## CaGe2O5 (P-1)
AFQMC on cohesion (against r2SCAN) results
auxiliary-field quantum Monte Carlo correction to the cohesive energy: -0.01 eV per atom

## Ru5WSi4 (R-3m)
DFT (r2SCAN) results
calculated density: 10.25 g/cm³
energy above the convex hull of competing phases: 154 meV per atom
cohesion energy: 6.20 eV per atom
density of states at the Fermi level: 0.49 per eV per atom

## Fe13Ga3 (Amm2)
r2SCAN+DMFT at 600 K with a fixed double counting results
magnetic-ion character at the poorer band edge in DMFT, set to 0 if gapless or if a wide band determines the gap: 0.00 %
mean long-time local moment on iron in dynamical mean-field theory: 1.57 Bohr magnetons

## Al4CdSb4S (R3m)
hybrid DFT (HSE06) results
computed minimum direct band gap: 1.35 eV

## NbGd3O7 (Cmcm)
hybrid DFT (HSE06) results
computed electronic band gap: 4.11 eV

## half-Heusler FeTiSb
PBEsol+DMFT at 600 K with a fixed double counting results
magnetic-ion character at the poorer band edge in DMFT, set to 0 if gapless or if a wide band determines the gap: 0.00 %
mean long-time local moment on iron in dynamical mean-field theory: 0.97 Bohr magnetons

## Gd2SrO4 (Pnma)
DFT (r2SCAN) results
largest local moment: 6.85 Bohr magnetons
Js: 0.00 T
energy by which FM order is favored over the best competing order: -4 meV per magnetic atom
experiment: ordered moment 6.8 μB (for Gd, 1.6 K, powder neutron diffraction)

## sodium aluminate (NaAlO2) (Pna2_1)
DFT (r2SCAN) results
B0: 88 GPa

## Sc2Tb (R-3m)
DFT (r2SCAN) results
calculated density: 5.06 g/cm³
density of states at the Fermi level: 0.83 per eV per atom

## (101)-oriented chalcopyrite zinc silicon arsenide surface (I-42d)
r2SCAN+rVV10 results
surface energy per unit area: 0.99 J m-2

## hexagonal antiperovskite Ba3SbN
r2SCAN+rVV10 results
shear modulus: 16 GPa
Young's modulus (Y): 42 GPa

## NaCu2O2 (Pnma)
DFT (r2SCAN) results
largest local moment: 0.59 Bohr magnetons
Js: 0.00 T
energy by which FM order is favored over the best competing order: -5 meV per magnetic atom
experiment: ordered moment 0.56 μB (orthorhombic, powder, for Cu, neutron diffraction)

## Li2CaI4 (P4122)
hybrid DFT (HSE06) results
computed electronic band gap: 5.09 eV

## Sn2H3CPO3Cl2 (P-1)
r2SCAN+rVV10 results
magnetic moment per atom: 0.00 μB/atom

## Cs2Ca3I8 (P-1), no spin
r2SCAN+rVV10 results
E_form: -1.81 eV per atom

## AgLi4F5 (C2/m)
hybrid DFT (HSE06) results
computed electronic band gap: 4.75 eV